First-principles data

Calculations on Na2SnCl6 (sodium hexachlorostannate) [Fm-3m] with GGA-PBE yield a computed smallest valence-to-conduction band gap at the same k-point of 2.322 eV.

With GGA-PBEsol, we obtain for zinc silicate-II a lowest ω_opt(Γ) (< 0 if imaginary) of 101.9 cm⁻¹, a one-third of the trace of the high-frequency dielectric tensor of 3.471, a zero-frequency electronic refractive index (directional average) of 1.863 and a signed birefringence (nε − nω) of -0.023. As measured, Zn2SiO4 (rhombohedral, R-3) has a size of the birefringence of 0.02. As measured, Zn2SiO4 (willemite, R-3) has a refractive index of 1.69 (at 589 nm, single value listed).

With GGA-PBE, we obtain for Co4NiAl5 [P4/m] (biaxial ε∥ = -3.6%, (001) plane) a computed bandgap energy of 0.0 eV.

With GGA-PBE, we obtain for monoclinic Nb6C5 (ε_[100] = -2.4%, uniaxial) an atomic volume of 12 Å³ per atom. As measured, unstrained Nb6C5 (C2/m) has a volume of 12.00 Å³/atom (diffraction).

Calculations on Ru4Ge3Pb [R3] with PET-MAD-S 1.6+D3(BJ) (machine-learned potential) yield a bulk modulus B0 of 148 GPa.

Calculations on anti-Ruddlesden-Popper Sr4Sb2O (constrained to the Sr4Bi2O lattice) with r²SCAN yield a lowest ω_opt(Γ) (< 0 if imaginary) of -53.62 cm⁻¹.

With r²SCAN, we obtain for Ga2Al3P4As [R3m] a low-frequency dielectric constant of 10.

Calculations on EuSrO2 [P2/m] (ε_[001] = +1.2%, uniaxial) with PET-OMat-S (machine-learned potential) yield an atomic volume of 17 Å³ per atom.

With PBE+D3(BJ), we obtain for Hf2ZrSe6 [P-3m1] (+0.8% biaxial strain in the (0001) plane) a unit-cell parameter a of 3.752 Å, a cell parameter along the c axis of 18.14 Å, a volumetric mass density of 6.925 g/cm^3, a ⟨dNN⟩ of 2.679 Å, a minimum distance from Zr to its nearest neighbors of 2.688 Å and a first-shell Zr bond distance (max.) of 2.688 Å.

Calculations on Ru3RhCo2Al6 [Cm] (-3.6% biaxial strain in (001), no Poisson relaxation) with GGA-PBE yield an E(ε) − E(0) of 55.11 meV/atom and a mean biaxial stress (tension positive) of -20.75 GPa.

With PBEsol+U, we obtain for Bi2ScAlO6 [P4/mmm] a computed smallest valence-to-conduction band gap at the same k-point of 1.196 eV.

With GGA-PBE, we obtain for CdTe [Fm-3m] (on the lattice of MnTe) a DOS within ~0.2 eV of EF of 0.391 states/eV per atom and an average Fermi velocity of 6.598 10⁵ m/s.

Calculations on Pt4CuAl10 [I4/mmm] (-1.2% uniaxial strain along [110]) with GGA-PBE yield a unit-cell parameter a of 4.158 Å, a cell parameter along the c axis of 29.84 Å, a volumetric mass density of 7.169 g/cm^3, a ⟨dNN⟩ of 2.553 Å, a minimum distance from Pt to its nearest neighbors of 2.562 Å and a first-shell Pt bond distance (max.) of 2.572 Å.

Calculations on ferruccite (sodium tetrafluoroborate) [Cmcm] (+3.6% [010]/[001] shear strain) with r²SCAN yield an E(ε) − E(0) of 0.808 meV/atom and a tangential stress of 0.616 GPa.

With PBE0@PBE, we obtain for MgZn5S6 [P3m1] a computed bandgap energy of 4.2 eV.

Calculations on AlGa3B4N4P4 [P-6m2] (biaxial ε∥ = +3%, (0001) plane) with mBJ yield a computed bandgap energy of 0.7 eV.

With r²SCAN, we obtain for SnSi5 [P21/m] an effective mass of electrons of 0.27 mₑ.

With PW91, we obtain for Cr2Nb4C3 [P-3m1] (remark: doubtful: it includes the strain energy of another functional's geometry) a formation energy per atom of -0.3 eV atom⁻¹.

With r²SCAN, we obtain for NaBiTi2O6 [R3] an atomic volume of 12 Å³ per atom.

Calculations on CaSrSn2O6 [P4/mmm] with GGA-PBE yield a computed smallest valence-to-conduction band gap at the same k-point of 2.052 eV.

With GGA-PBE, we obtain for LuGa2AlO6 [R3] (R3 ordering, 46% unlike pairs) an atomic volume of 10 Å³ per atom.

Calculations on HfTi2N3 [P-3m1] with GGA-PBEsol yield a formation energy per atom of -1.9 eV atom⁻¹.

With GGA-PBEsol, we obtain for MnFeNi6 [Pmm2] a DOS within ~0.2 eV of EF of 1.023 states/eV per atom, a near-EF spin polarization of -39.15 % and a maximum local spin moment of 2.949 μ_B.

Calculations on In4Te2SeS [P3m1] (-1% biaxial strain in the (0001) plane) with LDA yield an E(ε) − E(0) of 1.405 meV/atom and a mean biaxial stress (tension positive) of -0.743 GPa.

Calculations on HgInGaTe4 [I-4] with r²SCAN yield a Debye temperature derived from elastic moduli of 157.9 K.

With PBE+U, we obtain for RbNiV2O7 [P2/c] a maximum local spin moment of 1.330 μ_B.

With SevenNet-l3i5 (machine-learned potential), we obtain for PtNi3Si4 [Pm] (biaxial ε∥ = +1.5%, (001) plane) an atomic volume of 13 Å³ per atom.

Calculations on CaCdZn2O4 [Amm2] (biaxial ε∥ = -1.5%, (010) plane) with r²SCAN yield a hole effective mass (harmonic mean over directions) of 0.758 mₑ.

Calculations on SnSi3 [P-3m1] (-1.5% biaxial strain in the (10-10) plane) with RPBE (remark: without LO-TO splitting) yield a maximum zone-center phonon frequency (no LO-TO splitting) of 479 cm⁻¹.

Calculations on AlCu [P-1] with GGA-PBE yield a DOS within ~0.2 eV of EF of 0.223 states/eV per atom.

Calculations on RbPdIn [F-43m] (under 1.5 GPa) with GGA-PBE yield a DOS within ~0.2 eV of EF of 0.520 states/eV per atom and an average Fermi velocity of 4.320 10⁵ m/s.

Calculations on Si5CGe4 [R3m] (ε_[0001] = +2%, uniaxial) with MACE-MPA-0 (machine-learned potential) yield an atomic volume of 20 Å³ per atom.